{"compound": "beryllium chloride (BeCl2)", "space_group": "P-3m1", "system": "uniaxial [1-100] strain of -0.8%", "method": "PBEsol+D3", "theoretical minimum direct band gap [eV]": 6.165}
{"compound": "ordered W0.75Mo0.25S2", "space_group": "P-6m2", "system": "6 GPa", "measured": "W0.75Mo0.25S2 (alloy, P63/mmc): optical gap = 1.9 eV (1 layer, reflectance contrast at room temperature)", "method": "PBE+D3(BJ)", "theoretical minimum direct band gap [eV]": 1.622}
{"compound": "AlInPAs", "space_group": "Pmm2", "method": "GW (G₀W₀@PBE)", "theoretical minimum direct band gap [eV]": 1.764}
{"compound": "ordered CdSe0.5Te0.5", "space_group": "Cm", "system": "-2% equibiaxial strain in (001)", "method": "PBEsol+D3(BJ)", "theoretical minimum direct band gap [eV]": 0.237}